{"compound": "orthorhombic Hg1 Mg2 S1 Se2", "space_group": "Cmc21", "method": "HSE06@PBE", "theoretical band gap [eV]": 2.48}
{"compound": "cubic Al3 In1 N4", "space_group": "Pm-3m", "system": "-3% uniaxial strain parallel to [110]", "method": "PET-OMat-S (machine-learned potential)", "energy relative to the unstrained cell [meV/atom]": 11.94, "uniaxial stress, positive in tension [GPa]": -13.48}
{"compound": "T1-phase sodium niobate", "system": "(001) plane strained biaxially by -4.5%, remaining dimensions unchanged", "method": "PBEsol", "mean distance to the nearest neighbour [Å]": 2.014, "shortest distance from Na to its first shell of neighbours [Å]": 2.225, "longest distance from Na to its first shell of neighbours [Å]": 2.867}
{"compound": "InGaSSe", "space_group": "R3m", "system": "+1.6% biaxial strain in the (0001) plane", "method": "HSE06@PBE", "theoretical band gap [eV]": 0.90}
{"compound": "T2-Mo5B2Si", "system": "ε_biax = +2.4% in the (001) plane", "method": "PBE", "density of states within about 0.4 eV of the Fermi level [states/eV per atom]": 0.648}
{"compound": "hexagonal Hf1 Mo1 N2", "space_group": "P-6m2", "system": "(0001) plane strained biaxially by +2%, remaining dimensions unchanged", "method": "PBEsol", "lowest optical phonon at the zone centre (negative if imaginary) [cm⁻¹]": 60.83}
{"compound": "orthorhombic Ba1 O6 Pb1 Zr2", "space_group": "Pmm2", "method": "GW (G0W0 from PBEsol)", "theoretical smallest direct gap [eV]": 4.693}
{"compound": "cubic bismuth chloride", "space_group": "Pm-3m", "system": "ε_biax = +1% in the (001) plane", "experiment": "unstrained BiCl3 (Pna21): volume 27.58 Å³/atom (diffraction)", "method": "PBEsol", "volume [Å³/atom]": 39.5}